With GAM, we obtain for MnCu$_4$Al$_5$ [P4/mmm, tetragonal] (-2.25% biaxial strain parallel to (100), zero out-of-plane strain) (remark: doubtful) a density of electronic states g(E) within roughly 0.2 eV on either side of the Fermi level of 0.337 states/eV per atom.
Calculations on U$_3$O$_8$ [Cmmm, orthorhombic] ((010) in-plane biaxial strain of +0.75%) with GGA-PBEsol (remark: doubtful) yield a density of electronic states g(E) within roughly 0.4 eV on either side of the Fermi level of 0.916 states/eV per atom and a spin polarization near the Fermi level of 70.58 %.
With CHGNet 0.3.0+D3(BJ) (machine-learned potential), we obtain for chalcostibite CuSbS$_2$ (remark: doubtful: it relaxed to a cell whose proportions differ from the given one's by over 8%) a mean atomic volume of 19.6 Å3/atom. Experiment gives it a volume of 20.69 Å³/atom (diffraction).
Calculations on PdSiS [Pca2$_1$, orthorhombic] with BEEF-vdW (remark: doubtful: the gap is so narrow that the bands may be inverted) yield a m$_e$* of 0.16 m₀.
Calculations on ZrSnS$_2$Te$_2$ [P$\bar{3}$m1, trigonal] with r²SCAN+rVV10 yield a unit cell dimension a of 3.870 Å, a cell length c of 12.85 Å, a mass per unit volume of 5.273 g/cm³ and an average nearest-neighbor distance of 2.755 Å.
Calculations on Ir$_6$GaAl$_5$ [Cmmm, orthorhombic] with vdW-DF3-opt1 yield a density of electronic states g(E) within roughly 0.4 eV on either side of the Fermi level of 0.387 states/eV per atom.
With revTPSS, we obtain for KLiSn$_4$Cl$_{10}$ [I422, tetragonal] (under 1.5 GPa) a directionally averaged hole effective mass (harmonic mean) of 1.111 m₀.
Calculations on HfTiTe$_4$ [P2/c, monoclinic] with HSE12s yield a calculated VBM–CBM gap of 0.00 eV.
With r2SCAN meta-GGA, we obtain for PuFe2Si2 [I4/mmm] (remark: not the ground state; doubtful: it relaxed to a cell whose proportions differ from the given one's by over 8%) an E$_{form}$ of -0.45 eV/atom.
Calculations on β-MgMoO$_4$ ((001) in-plane biaxial strain of -0.75%) with HSE06 hybrid DFT yield a distance from magnesium to the furthest atom in its first coordination sphere of 2.161 Å and an out-of-plane strain ε$_⊥$ for the (001) orientation of 0.467 %.
With BEEF-vdW, we obtain for LaGaO$_3$ [Pm$\bar{3}$m, cubic] (remark: doubtful) a directionally averaged hole effective mass (harmonic mean) of 1.032 m₀.
With HSE06 hybrid DFT, we obtain for Ag$_2$GeSTe$_2$ [Cmc2$_1$, orthorhombic] (uniaxial strain ∥ [100]: -0.8%) a threshold energy for strong absorption (10 per micrometer) of 1.341 eV, a reflectance at 589 nm of 30.32 %, an optical constant n at 589 nm of 3.096, a k at 589 nm of 0.998, an optical constant n at 193 nm of 1.858 and a k at 193 nm of 1.843.
Calculations on a sheet of Ge$_2$SeTe (+1.5% in-plane biaxial strain) with r2SCAN meta-GGA (remark: doubtful: it relaxed to a cell whose proportions differ from the given one's by over 8%; without LO-TO splitting) yield a top zone-centre optical mode of 230 cm-1.
Calculations on MgCu2SiS4 [Pmn21] with HSE06 hybrid DFT yield a unit cell dimension a of 7.561 Å, a b of 6.465 Å, a cell length c of 6.194 Å, a mass per unit volume of 3.375 g/cm³, an average nearest-neighbor distance of 2.216 Å and a shortest bond length from Mg to its first coordination sphere of 2.431 Å. Experimentally, it has a = 7.563, b = 6.448, c = 6.179 Å (single crystal, single-crystal X-ray diffraction, on the paper's own axes) and a density of 3.392 g/cm³ (orthorhombic, from X-ray cell).
Calculations on ZrTiMn$_2$Co$_2$ [C222$_1$, orthorhombic] with GGA-PBEsol yield a net spin moment of 0.51 Bohr magnetons per atom.
With r2SCAN meta-GGA, we obtain for Cd$_2$Mg$_4$S$_3$Se$_3$ [P3m1, trigonal] (remark: without LO-TO splitting) a top zone-centre optical mode of 382 cm-1.
With GGA-PBEsol, we obtain for ScAl5As5Se [P1] an E$_{form}$ of -0.47 eV/atom.
With r2SCAN meta-GGA, we obtain for Mn$_2$Co$_5$Pt [P4mm, tetragonal] (remark: doubtful: it relaxed to a cell whose proportions differ from the given one's by over 8%) an E$_{form}$ of -0.18 eV/atom.
With GAM, we obtain for GaInO$_3$ [P2/m, monoclinic] a m$_e$* of 0.23 m₀.
With HSE06 hybrid DFT, we obtain for AlGaTe3 [Pmm2] an E$_{form}$ of -0.49 eV/atom.
Calculations on Sc$_5$Bi$_4$Se [I4/mmm, tetragonal] with SevenNet-0 (machine-learned potential) yield a c$_{44}$ of 13.32 GPa, a ν (Hill average) of 0.365, an aggregate compressional wave velocity V$_P$ of 3.445 km s⁻¹, a shear sound speed (polycrystalline) of 1.586 km s⁻¹ and a θ$_D$^el of 178.8 K.
Calculations on HfSSe [P6$_3$mc, hexagonal] with rev-vdW-DF2 yield a mean atomic volume of 23.7 Å3/atom.
With GGA-PBEsol, we obtain for SrTa$_2$Nb$_2$O$_{11}$ [Cm, monoclinic] a mean atomic volume of 15.4 Å3/atom.
Calculations on WCo$_5$ [Cmmm, orthorhombic] with DFT-LDA yield a net spin moment of 0.59 Bohr magnetons per atom.
Calculations on KErS2 [P63/mmc] with HSE03 yield a m$_e$* of 0.55 m₀.
With r2SCAN meta-GGA, we obtain for Hf$_5$AgIn$_4$ [P4/mmm, tetragonal] a mean atomic volume of 20.8 Å3/atom.
With r²SCAN+D3(BJ), we obtain for C10H12Cl2AgN4O2 [P-1] a mean atomic volume of 10.3 Å3/atom.
Calculations on WAu$_7$ [I4/mmm, tetragonal] with PET-OMat-S (machine-learned potential) yield a mean atomic volume of 17.7 Å3/atom.
Calculations on RbBiSTe [R3m, rhombohedral] with HSE06 hybrid DFT yield a m$_e$* of 0.19 m₀.
With HSEsol, we obtain for Cu$_5$Au$_5$Sn$_2$ [P2, monoclinic] (under 7.5 GPa) a density of electronic states g(E) within roughly 0.4 eV on either side of the Fermi level of 0.221 states/eV per atom.
With revTPSS, we obtain for NaCrS2 [P-3m1] a net spin moment of 0.75 Bohr magnetons per atom.
With WC, we obtain for Hf$_3$NbO$_8$ [Cmmm, orthorhombic] a density of electronic states g(E) within roughly 0.4 eV on either side of the Fermi level of 0.405 states/eV per atom.